First-principles data

1. Be2BPN4 [I-4]: HSE κph at 300 K along the most thermally conductive direction, from the BTE at the HSE06 level 304.13 W/(m K)
2. orthorhombic BaLuAgTe3 [Cmcm], temperature: 300: HSE κph at 300 K along the most thermally conductive direction, from the BTE at the HSE06 level 1.56 W/(m K), mean phonon thermal conductivity κph at 300 K for isotopically pure material (Boltzmann transport, HSE06) 1.09 W/(m K), four-phonon scattering fraction for heat-carrying phonons at 300 K (BTE, HSE06) 12.2 %, phonon mean-free-path at a normalised accumulated thermal conductivity of 0.5 at 300 K (Peierls–Boltzmann equation, HSE06) 16.8 nm, aa component of the lattice thermal conductivity tensor at 300 K (phonon Boltzmann equation, DFT-HSE06) 1.56 W/(m K), phononic thermal conductivity κph parallel to the crystallographic b axis at 300 K from the BTE at the HSE06 level 0.76 W/(m K)
3. monoclinic Cu3In2GaO6 [C2/m], temperature: 300, grain: 50: HSE κph at 300 K along the most thermally conductive direction, from the BTE at the HSE06 level 35.42 W/(m K), mean phonon thermal conductivity κph at 300 K for isotopically pure material (Boltzmann transport, HSE06) 22.69 W/(m K), four-phonon scattering fraction for heat-carrying phonons at 300 K (BTE, HSE06) 9.1 %, phonon mean-free-path at a normalised accumulated thermal conductivity of 0.5 at 300 K (Peierls–Boltzmann equation, HSE06) 233.0 nm, aa component of the lattice thermal conductivity tensor at 300 K (phonon Boltzmann equation, DFT-HSE06) 15.89 W/(m K), phononic thermal conductivity κph parallel to the crystallographic b axis at 300 K from the BTE at the HSE06 level 15.84 W/(m K)
4. LaZnSiH [P3m1], temperature: 300: HSE κph at 300 K along the most thermally conductive direction, from the BTE at the HSE06 level 8.40 W/(m K), mean phonon thermal conductivity κph at 300 K for isotopically pure material (Boltzmann transport, HSE06) 7.98 W/(m K), four-phonon scattering fraction for heat-carrying phonons at 300 K (BTE, HSE06) 8.9 %, phonon mean-free-path at a normalised accumulated thermal conductivity of 0.5 at 300 K (Peierls–Boltzmann equation, HSE06) 59.1 nm, aa component of the lattice thermal conductivity tensor at 300 K (phonon Boltzmann equation, DFT-HSE06) 8.40 W/(m K), phononic thermal conductivity κph parallel to the crystallographic b axis at 300 K from the BTE at the HSE06 level 8.40 W/(m K)
5. monoclinic NaCuO2 [C2/m], temperature: 300: HSE κph at 300 K along the most thermally conductive direction, from the BTE at the HSE06 level 37.98 W/(m K), mean phonon thermal conductivity κph at 300 K for isotopically pure material (Boltzmann transport, HSE06) 16.73 W/(m K), four-phonon scattering fraction for heat-carrying phonons at 300 K (BTE, HSE06) 17.4 %, phonon mean-free-path at a normalised accumulated thermal conductivity of 0.5 at 300 K (Peierls–Boltzmann equation, HSE06) 19.6 nm, aa component of the lattice thermal conductivity tensor at 300 K (phonon Boltzmann equation, DFT-HSE06) 4.86 W/(m K), phononic thermal conductivity κph parallel to the crystallographic b axis at 300 K from the BTE at the HSE06 level 37.98 W/(m K)
6. monoclinic Sr2CaWO6 [P21/c]: HSE κph at 300 K along the most thermally conductive direction, from the BTE at the HSE06 level 2.81 W/(m K)
7. LuHfTaO3 [P-6], temperature: 300: HSE κph at 300 K along the most thermally conductive direction, from the BTE at the HSE06 level 23.57 W/(m K), mean phonon thermal conductivity κph at 300 K for isotopically pure material (Boltzmann transport, HSE06) 18.74 W/(m K), four-phonon scattering fraction for heat-carrying phonons at 300 K (BTE, HSE06) 3.4 %, phonon mean-free-path at a normalised accumulated thermal conductivity of 0.5 at 300 K (Peierls–Boltzmann equation, HSE06) 46.1 nm, aa component of the lattice thermal conductivity tensor at 300 K (phonon Boltzmann equation, DFT-HSE06) 16.13 W/(m K), phononic thermal conductivity κph parallel to the crystallographic b axis at 300 K from the BTE at the HSE06 level 16.13 W/(m K)
8. tetragonal ZnGa2GeN4 [I-42m], temperature: 300: HSE κph at 300 K along the most thermally conductive direction, from the BTE at the HSE06 level 92.79 W/(m K), mean phonon thermal conductivity κph at 300 K for isotopically pure material (Boltzmann transport, HSE06) 100.18 W/(m K), four-phonon scattering fraction for heat-carrying phonons at 300 K (BTE, HSE06) 3.0 %, phonon mean-free-path at a normalised accumulated thermal conductivity of 0.5 at 300 K (Peierls–Boltzmann equation, HSE06) 356.3 nm, aa component of the lattice thermal conductivity tensor at 300 K (phonon Boltzmann equation, DFT-HSE06) 88.89 W/(m K), phononic thermal conductivity κph parallel to the crystallographic b axis at 300 K from the BTE at the HSE06 level 88.89 W/(m K)
9. cubic Mg3MoN4 [P-43m], temperature: 300: HSE κph at 300 K along the most thermally conductive direction, from the BTE at the HSE06 level 46.44 W/(m K), mean phonon thermal conductivity κph at 300 K for isotopically pure material (Boltzmann transport, HSE06) 50.99 W/(m K), four-phonon scattering fraction for heat-carrying phonons at 300 K (BTE, HSE06) 2.1 %, phonon mean-free-path at a normalised accumulated thermal conductivity of 0.5 at 300 K (Peierls–Boltzmann equation, HSE06) 117.4 nm, aa component of the lattice thermal conductivity tensor at 300 K (phonon Boltzmann equation, DFT-HSE06) 46.44 W/(m K), phononic thermal conductivity κph parallel to the crystallographic b axis at 300 K from the BTE at the HSE06 level 46.44 W/(m K)
10. anatase HfO2 [I41/amd], temperature: 300, grain: 20: HSE κph at 300 K along the most thermally conductive direction, from the BTE at the HSE06 level 22.71 W/(m K), mean phonon thermal conductivity κph at 300 K for isotopically pure material (Boltzmann transport, HSE06) 18.63 W/(m K), four-phonon scattering fraction for heat-carrying phonons at 300 K (BTE, HSE06) 8.0 %, phonon mean-free-path at a normalised accumulated thermal conductivity of 0.5 at 300 K (Peierls–Boltzmann equation, HSE06) 45.4 nm, aa component of the lattice thermal conductivity tensor at 300 K (phonon Boltzmann equation, DFT-HSE06) 22.71 W/(m K), phononic thermal conductivity κph parallel to the crystallographic b axis at 300 K from the BTE at the HSE06 level 22.71 W/(m K) [lab value: HfO2 (phase not stated): thermal conductivity = 1.14 W/(m K) (298 to 698 K)]
11. tetragonal MgSnP2 [I-42d]: HSE κph at 300 K along the most thermally conductive direction, from the BTE at the HSE06 level 22.43 W/(m K)
12. tetragonal Na2BaGa2O2N2 [P42/m], temperature: 300: HSE κph at 300 K along the most thermally conductive direction, from the BTE at the HSE06 level 9.95 W/(m K), mean phonon thermal conductivity κph at 300 K for isotopically pure material (Boltzmann transport, HSE06) 5.77 W/(m K), four-phonon scattering fraction for heat-carrying phonons at 300 K (BTE, HSE06) 7.0 %, phonon mean-free-path at a normalised accumulated thermal conductivity of 0.5 at 300 K (Peierls–Boltzmann equation, HSE06) 26.9 nm, aa component of the lattice thermal conductivity tensor at 300 K (phonon Boltzmann equation, DFT-HSE06) 3.62 W/(m K), phononic thermal conductivity κph parallel to the crystallographic b axis at 300 K from the BTE at the HSE06 level 3.62 W/(m K)
13. orthorhombic ZnGa3GeP5 [C2221], temperature: 300: HSE κph at 300 K along the most thermally conductive direction, from the BTE at the HSE06 level 59.98 W/(m K), mean phonon thermal conductivity κph at 300 K for isotopically pure material (Boltzmann transport, HSE06) 60.38 W/(m K), four-phonon scattering fraction for heat-carrying phonons at 300 K (BTE, HSE06) 11.0 %, phonon mean-free-path at a normalised accumulated thermal conductivity of 0.5 at 300 K (Peierls–Boltzmann equation, HSE06) 578.2 nm, aa component of the lattice thermal conductivity tensor at 300 K (phonon Boltzmann equation, DFT-HSE06) 58.71 W/(m K), phononic thermal conductivity κph parallel to the crystallographic b axis at 300 K from the BTE at the HSE06 level 46.88 W/(m K)
14. cubic Ga3AlP4 [P-43m]: HSE κph at 300 K along the most thermally conductive direction, from the BTE at the HSE06 level 62.15 W/(m K)
15. MgO, temperature: 300: HSE κph at 300 K along the most thermally conductive direction, from the BTE at the HSE06 level 54.28 W/(m K), mean phonon thermal conductivity κph at 300 K for isotopically pure material (Boltzmann transport, HSE06) 60.99 W/(m K), four-phonon scattering fraction for heat-carrying phonons at 300 K (BTE, HSE06) 10.5 %, phonon mean-free-path at a normalised accumulated thermal conductivity of 0.5 at 300 K (Peierls–Boltzmann equation, HSE06) 41.8 nm, aa component of the lattice thermal conductivity tensor at 300 K (phonon Boltzmann equation, DFT-HSE06) 54.28 W/(m K), phononic thermal conductivity κph parallel to the crystallographic b axis at 300 K from the BTE at the HSE06 level 54.28 W/(m K) [lab value: thermal conductivity = 60 W/(m K) (295 K)]
16. rhombohedral CaMg3Ti4O12 [R3], temperature: 300: HSE κph at 300 K along the most thermally conductive direction, from the BTE at the HSE06 level 6.65 W/(m K), mean phonon thermal conductivity κph at 300 K for isotopically pure material (Boltzmann transport, HSE06) 6.42 W/(m K), four-phonon scattering fraction for heat-carrying phonons at 300 K (BTE, HSE06) 4.5 %, phonon mean-free-path at a normalised accumulated thermal conductivity of 0.5 at 300 K (Peierls–Boltzmann equation, HSE06) 49.3 nm, aa component of the lattice thermal conductivity tensor at 300 K (phonon Boltzmann equation, DFT-HSE06) 6.65 W/(m K), phononic thermal conductivity κph parallel to the crystallographic b axis at 300 K from the BTE at the HSE06 level 6.65 W/(m K)
17. orthorhombic AlAsO4 [Cmmm], temperature: 300: HSE κph at 300 K along the most thermally conductive direction, from the BTE at the HSE06 level 70.75 W/(m K), mean phonon thermal conductivity κph at 300 K for isotopically pure material (Boltzmann transport, HSE06) 50.26 W/(m K), four-phonon scattering fraction for heat-carrying phonons at 300 K (BTE, HSE06) 3.9 %, phonon mean-free-path at a normalised accumulated thermal conductivity of 0.5 at 300 K (Peierls–Boltzmann equation, HSE06) 74.2 nm, aa component of the lattice thermal conductivity tensor at 300 K (phonon Boltzmann equation, DFT-HSE06) 25.88 W/(m K), phononic thermal conductivity κph parallel to the crystallographic b axis at 300 K from the BTE at the HSE06 level 53.84 W/(m K)
18. orthorhombic Ir4Ga8Si [Cmce], temperature: 300: HSE κph at 300 K along the most thermally conductive direction, from the BTE at the HSE06 level 4.61 W/(m K), mean phonon thermal conductivity κph at 300 K for isotopically pure material (Boltzmann transport, HSE06) 4.48 W/(m K), four-phonon scattering fraction for heat-carrying phonons at 300 K (BTE, HSE06) 3.7 %, phonon mean-free-path at a normalised accumulated thermal conductivity of 0.5 at 300 K (Peierls–Boltzmann equation, HSE06) 52.8 nm, aa component of the lattice thermal conductivity tensor at 300 K (phonon Boltzmann equation, DFT-HSE06) 4.44 W/(m K), phononic thermal conductivity κph parallel to the crystallographic b axis at 300 K from the BTE at the HSE06 level 4.33 W/(m K)
19. WO2 [P63/mmc], temperature: 300: HSE06+D3 κph at 300 K along the most thermally conductive direction, from the BTE at the HSE06 level 309.44 W/(m K), mean phonon thermal conductivity κph at 300 K for isotopically pure material (Boltzmann transport, HSE06) 225.45 W/(m K), four-phonon scattering fraction for heat-carrying phonons at 300 K (BTE, HSE06) 1.6 %, phonon mean-free-path at a normalised accumulated thermal conductivity of 0.5 at 300 K (Peierls–Boltzmann equation, HSE06) 246.9 nm, aa component of the lattice thermal conductivity tensor at 300 K (phonon Boltzmann equation, DFT-HSE06) 309.44 W/(m K), phononic thermal conductivity κph parallel to the crystallographic b axis at 300 K from the BTE at the HSE06 level 309.44 W/(m K)
20. tetragonal CuBS2 [I-42d], temperature: 300: HSE κph at 300 K along the most thermally conductive direction, from the BTE at the HSE06 level 12.06 W/(m K), mean phonon thermal conductivity κph at 300 K for isotopically pure material (Boltzmann transport, HSE06) 10.98 W/(m K), four-phonon scattering fraction for heat-carrying phonons at 300 K (BTE, HSE06) 8.9 %, phonon mean-free-path at a normalised accumulated thermal conductivity of 0.5 at 300 K (Peierls–Boltzmann equation, HSE06) 216.6 nm, aa component of the lattice thermal conductivity tensor at 300 K (phonon Boltzmann equation, DFT-HSE06) 10.20 W/(m K), phononic thermal conductivity κph parallel to the crystallographic b axis at 300 K from the BTE at the HSE06 level 10.20 W/(m K)
21. tetragonal AlSbO4 [I41md], temperature: 300: HSE κph at 300 K along the most thermally conductive direction, from the BTE at the HSE06 level 31.00 W/(m K), mean phonon thermal conductivity κph at 300 K for isotopically pure material (Boltzmann transport, HSE06) 28.44 W/(m K), four-phonon scattering fraction for heat-carrying phonons at 300 K (BTE, HSE06) 1.9 %, phonon mean-free-path at a normalised accumulated thermal conductivity of 0.5 at 300 K (Peierls–Boltzmann equation, HSE06) 80.6 nm, aa component of the lattice thermal conductivity tensor at 300 K (phonon Boltzmann equation, DFT-HSE06) 26.86 W/(m K), phononic thermal conductivity κph parallel to the crystallographic b axis at 300 K from the BTE at the HSE06 level 26.86 W/(m K)
22. Ba3La(BO3)3 [R-3], temperature: 300: HSE κph at 300 K along the most thermally conductive direction, from the BTE at the HSE06 level 0.89 W/(m K), mean phonon thermal conductivity κph at 300 K for isotopically pure material (Boltzmann transport, HSE06) 0.78 W/(m K), four-phonon scattering fraction for heat-carrying phonons at 300 K (BTE, HSE06) 29.4 %, phonon mean-free-path at a normalised accumulated thermal conductivity of 0.5 at 300 K (Peierls–Boltzmann equation, HSE06) 8.5 nm, aa component of the lattice thermal conductivity tensor at 300 K (phonon Boltzmann equation, DFT-HSE06) 0.72 W/(m K), phononic thermal conductivity κph parallel to the crystallographic b axis at 300 K from the BTE at the HSE06 level 0.72 W/(m K)
23. tetragonal Re2Fe3Si8 [I41/a], temperature: 300: HSE κph at 300 K along the most thermally conductive direction, from the BTE at the HSE06 level 10.28 W/(m K), mean phonon thermal conductivity κph at 300 K for isotopically pure material (Boltzmann transport, HSE06) 9.41 W/(m K), four-phonon scattering fraction for heat-carrying phonons at 300 K (BTE, HSE06) 3.1 %, phonon mean-free-path at a normalised accumulated thermal conductivity of 0.5 at 300 K (Peierls–Boltzmann equation, HSE06) 69.9 nm, aa component of the lattice thermal conductivity tensor at 300 K (phonon Boltzmann equation, DFT-HSE06) 10.28 W/(m K), phononic thermal conductivity κph parallel to the crystallographic b axis at 300 K from the BTE at the HSE06 level 10.28 W/(m K)
24. monoclinic Ga4SnO8 [C2/m]: HSE κph at 300 K along the most thermally conductive direction, from the BTE at the HSE06 level 19.51 W/(m K), ΔκL/κL from natural to isotopically pure composition (HSE06, 300 K) 1.3 %